DFT results

crystal; space group; lab value; method; remark; result
RbCl5; I4/mmm; -; r2SCAN+rVV10; -; net spin moment 0.00 Bohr magnetons per atom
MoTeSe; P-6m2, no. 187; -; an independent-particle absorption spectrum (r2SCAN, shifted to HSE06's gap); by direct transitions alone, 0.54 eV above the indirect gap; photon energy at α = 1 × 10⁴ cm⁻¹ 1.44 eV
RhPt4SnP; P4/mmm, no. 123; -; PBEsol; -; "crystallographic density D_x 15.96 g/cm3; Fermi-level density of states 0.14 per eV per atom"
rock-salt NdSe; Fm-3m, no. 225; volume = 24.25 Å³/atom (diffraction); PBEsol, at 300 K with vibrations; -; V(300 K) from PBEsol including phonons 25.88 Å^3/atom
GaSeI; P3m1, no. 156; -; r2SCAN+D4; -; "electron density-of-states effective mass 0.17 m_0; closest approach in energy of the next band to the lowest conduction band in the vicinity of the CBM 3.96 eV; lightest principal electron mass 0.15 m_0; m*_e along the heaviest axis 0.27 m_0; vertical energy gap from the conduction band edge to the next band up 4.10 eV; valence-band DOS effective mass 3.46 m_0"
SrTl3; Pm-3m; -; r2SCAN; -; "crystallographic density D_x 9.62 g/cm3; E_coh per atom 2.32 eV atom⁻¹; Fermi-level density of states 0.577 per eV per atom"
Li2SrNi2Si2; R-3m, no. 166; -; r2SCAN; -; V/N 17.0 Å^3/atom
Li2LaSb; Fm-3m, no. 225; -; anisotropic Eliashberg theory in PBEsol; -; T_c obtained by solving the anisotropic Eliashberg equations 0.5 K
NaLi2BN2; I4/mmm, no. 139; -; PBEsol; -; crystallographic density D_x 2.02 g/cm3
K2PdC2; P-3m1, no. 164; -; r2SCAN+rVV10; -; "crystallographic density D_x 2.97 g/cm3; energy relative to competing phases -14 meV atom⁻¹; E_coh per atom 4.38 eV atom⁻¹"
TiBeC; P6_3/mmc, no. 194; -; r2SCAN; -; "crystallographic density D_x 4.42 g/cm3; energy relative to competing phases 57 meV atom⁻¹; E_coh per atom 5.99 eV atom⁻¹; Fermi-level density of states 0.15 per eV per atom"
CaY3ScSi3; P-31m, no. 162; -; PBEsol; -; net spin moment 0.00 Bohr magnetons per atom
FeSbS; P21/c; -; r2SCAN, of the electrons alone; -; "refr. index 4.780; birefringence 0.082"
Pd2Cu3Cd4In; P4/mmm; -; a learned potential, Reuss's bound at 300 K, on a structure that the potential relaxed and DFT didn't; -; MLFF Reuss bound on the bulk modulus at T = 300 K 97.4 GPa
Tl3SbSe3; P2_13, no. 198; -; r2SCAN+rVV10; -; heat of formation -0.42 eV atom⁻¹
Rb2GeAs2; Ibam, no. 72; -; r2SCAN+rVV10; -; net spin moment 0.00 Bohr magnetons per atom